DFT results

Formula, Symmetry, Case, Theory, Remark, Atomic volume [Å³/atom], measured
rock-salt indium antimonide, #225, -, DFT (LDA), -, 27.0, InSb (F-43m): volume 34.12 Å³/atom (diffraction)
Ni3CoLa8O17, #5, -, PBE+U, -, 13.3, -
TiN (titanium nitride), -, -, DFT (LDA), -, 9.1, volume 9.51 Å³/atom (diffraction)
SnWS4, Imma, +0.5% biaxial strain in the (001) plane, PET-OMAD-S (machine-learned potential), -, 22.3, -
GaIn2N3, P3m1, -, PET-MAD-S 1.6 (machine-learned potential), -, 14.2, -
Zr3HfO8, #47, -, DFT-PBEsol, -, 10.8, -
Zn2Ti, #227, -, rev-vdW-DF2, -, 14.9, Zn2Ti (P63/mmc): volume 15.19 Å³/atom (diffraction)
Re3SnS4Se4, Pmm2, -, PBE+D3(BJ), -, 19.7, -
MnMgSeTe, #25, -, DFT-PBEsol, not the ground state, 28.4, -
Hg3InO2, #51, -, DFT-PBE, -, 23.1, -
K4PtNiH4, P4/mmm, -, MACE-MPA-0 (machine-learned potential), -, 21.2, -
ZnAuH2, #123, -, SCAN, -, 12.6, -
zinc-blende SiSn, -, -, GFN1-xTB (tight binding), -, 27.5, -
cubic germanium monosulfide, #225, -, DFT-PBE, -, 20.0, GeS (Pnma): volume 20.48 Å³/atom (diffraction)
NbZr3N4, #221, -, SevenNet-l3i5 (machine-learned potential), -, 12.0, -
berndtite (tin disulfide), #164, -, PBE+D3(BJ), -, 22.5, -
Zr3N2O3, #36, -, DFT (r2SCAN), -, 14.4, -
PtTe, #166, +3% axial strain in the [1-100] direction, DFT (LDA), -, 22.3, unstrained PtTe (R-3m): volume 22.65 Å³/atom (diffraction)
CdPbTe2, #156, -, DFT-PBE, -, 41.6, -
HfTiNbN3, I4mm, +1% uniaxial strain along [110], SevenNet-l3i5 (machine-learned potential), -, 10.9, -
Zn3Li, #225, -, AM05, -, 13.0, -
In2Ba3O3S3, #44, -, MACE-MPA-0 (machine-learned potential), -, 24.2, -
NbTaN2, #40, -, DFT-PBE, -, 10.9, -
β-SnSe, Cmcm, -, rev-vdW-DF2, -, 26.8, SnSe (Fm-3m): volume 27.27 Å³/atom (diffraction)